Simulation summary

Within DFT-PBE, GdKSeTe (R3m, no. 160) is found to have an a of 4.395 Å, a lattice parameter c of 23.95 Å, a crystallographic density D_x of 5.011 g/cm^3, a mean NN distance of 3.101 Å, a shortest Gd–neighbor distance in the first coordination shell of 2.947 Å and a maximum distance from Gd to its first-shell neighbors of 3.121 Å.
trihafnium tetranitride (I-43d, no. 220) was studied in HSE06@PBE, where its theoretical minimum direct band gap equals 3.067 eV. Experimentally, Hf3N4 (cubic Th3P4 type, I-43d) has a band gap of 1.8 eV (nearly direct; spectroscopy combined with theory, soft X-ray spectroscopy).
Within MACE-MPA-0+D3(BJ) (machine-learned potential), Sc4In2GaAlN8 (Cm) is found to have a cell volume per atom of 11.0 Å3/atom.
2H-gallium monophosphide was studied in GFN1-xTB (tight binding), where its lowest zone-center optical phonon frequency (negative if imaginary) equals 71.97 cm-1.
Within r2SCAN+rVV10, zirconium chloride (P2/c, no. 13) is found to have a theoretical minimum direct band gap of 3.999 eV.
Within DFT-PBE, Pb2Pt3TeS (R3m, no. 160) (remark: doubtful) is found to have an a of 6.310 Å, a lattice parameter c of 14.51 Å, a shortest Te–neighbor distance in the first coordination shell of 2.600 Å and a maximum distance from Te to its first-shell neighbors of 2.600 Å.
Within DFT-PBEsol, Ta5HfC6 (P-3m1, no. 164) is found to have an enthalpy of formation of -0.75 eV/atom.
sulphotsumoite (Bi3Te2S) (-2.4% biaxial strain in the (0001) plane) was studied in PBE+D3(BJ) (remark: without LO-TO splitting), where its highest Γ-point phonon frequency equals 221 cm-1.
Fe4Y2Sr2O11 (Cmmm, no. 65) was studied in PBE+U, where its largest on-site spin moment equals 4.250 μ_B.
Within DFT-PBE, hexagonal germanium(IV) oxide is found to have an enthalpy of formation of -1.50 eV/atom. In experiments on it, the formation enthalpy is -550 kJ/mol, or -1.9 eV/atom (298 K, thermochemical tables).
Within DFT (r2SCAN), NbHfSi2O8 (P2, no. 3) (-2.4% uniaxial strain along [100]) is found to have a theoretical band-gap energy of 0.00 eV.
Within SevenNet-l3i5 (machine-learned potential), Hf8C5 (R-3m, no. 166) is found to have a Hill-averaged shear modulus G_H of 85.69 GPa, a VRH Young's modulus of 219.4 GPa, a C11 of 293.4 GPa, a C12 of 109.5 GPa, a C13 of 105.1 GPa and a C33 of 272.6 GPa.
Within DFT (LDA), GeSi2 (Imm2, no. 44) (remark: without LO-TO splitting) is found to have a highest Γ-point phonon frequency of 489 cm-1.
NiRb2Te2 (Immm, no. 71) was studied in r2SCAN+rVV10, where its lowest zone-center optical phonon frequency (negative if imaginary) equals 44.50 cm-1.
In3Al3N5P (P3m1) (+2.4% biaxial strain in the (0001) plane) was studied in DFT (r2SCAN), where its out-of-plane strain normal to (0001) equals -1.667 %.
Within DFT (r2SCAN), hafnium germanate (P-42_1m, no. 113) is found to have a cell volume per atom of 10.9 Å3/atom. When HfGeO4 (I41/a) is measured, the volume is 10.34 Å³/atom (diffraction).
Within GFN1-xTB (tight binding), Ni7IrSi8 (Cm, no. 8) (+3% biaxial strain in the (001) plane) (remark: doubtful: it relaxed to a cell whose proportions differ from the given one's by over 8%) is found to have a strain energy per atom of 10.52 meV atom⁻¹ and a direction-averaged in-plane stress σ_ip (positive for tension) of 3.729 GPa.
Within DFT-PBEsol, MoVGe4 (P2_1/m, no. 11) (-3% uniaxial strain along [100]) is found to have a N(E) within ~0.4 eV of E_F of 0.436 states/eV per atom, a strain energy per atom of 10.12 meV atom⁻¹ and a uniaxial stress (tension positive) of -7.029 GPa.
WRuIrCo (Pmmm) (on the lattice of NbRuIrCo) was studied in DFT-PBEsol, where its N(E) within ~0.2 eV of E_F equals 0.556 states/eV per atom, its average band velocity magnitude at E_F equals 4.517 10⁵ m/s and its largest on-site spin moment equals 0.000 μ_B.
TiZrCN (P4/mmm) (+3% uniaxial strain along [100], other dimensions held) was studied in DFT (r2SCAN), where its mean NN distance equals 2.217 Å, its shortest N–neighbor distance in the first coordination shell equals 2.217 Å and its maximum distance from N to its first-shell neighbors equals 2.301 Å.
Within MACE-MPA-0 (machine-learned potential), AgMo (Cmmm, no. 65) (-1% biaxial strain in the (100) plane) is found to have a strain energy per atom of 0.566 meV atom⁻¹ and a direction-averaged in-plane stress σ_ip (positive for tension) of -0.553 GPa.
Hf2ScLaO7 (Immm, no. 71) (C2 order with 67% unlike pairs) was studied in DFT (r2SCAN) (remark: doubtful: the cells may differ in a second way, such as a distortion that only some of them made, so their differences needn't come from the stated change), where its electron band mass equals 5.77 m_0.
A 2D sheet of niobium(IV) selenide (-0.75% biaxial strain in its plane) was studied in DFT (r2SCAN) (remark: without LO-TO splitting), where its highest Γ-point phonon frequency equals 300 cm-1.
ZrSi5Ge6 (C2) was studied in PET-OMAD-S (machine-learned potential) (remark: without LO-TO splitting), where its highest Γ-point phonon frequency equals 383 cm-1.
HfTi3O8 (C2/m) (+1.5% uniaxial strain along [010]) was studied in GFN1-xTB (tight binding), where its cell volume per atom equals 9.8 Å3/atom.
AlFeBi2O6 (R3, no. 146) (+3% biaxial strain in the (0001) plane) was studied in DFT (r2SCAN) (remark: not the ground state), where its largest on-site spin moment equals 4.096 μ_B and its direction-averaged in-plane stress σ_ip (positive for tension) equals 9.582 GPa.
Within DFT-PBE, Co4NbTi (Pmma, no. 51) is found to have a magnetization M of 0.13 Bohr magnetons per atom.
Within DFT-PBE, Bi2NiRu (P-3m1, no. 164) (-0.8% biaxial strain in the (0001) plane) is found to have a cell volume per atom of 20.4 Å3/atom.
Within PBE+D2, ordered In0.75Ga0.25Se0.75S0.25 (P3m1, no. 156) (remark: doubtful: it includes the strain energy of another functional's geometry) is found to have an enthalpy of formation of -0.38 eV/atom.
Within PBE+rVV10L, Ga4CuRu (Pmmm, no. 47) is found to have a N(E) within ~0.2 eV of E_F of 0.353 states/eV per atom.
AlIn (Imma) was studied in DFT-PBE (remark: doubtful), where its total energy with respect to the P4/mmm-ordered phase equals 7.189 meV atom⁻¹.
Within revTPSS, AgAuCuSn (P3m1) (-3% biaxial strain in the (0001) plane) is found to have a N(E) within ~0.2 eV of E_F of 0.409 states/eV per atom and an average band velocity magnitude at E_F of 9.174 10⁵ m/s.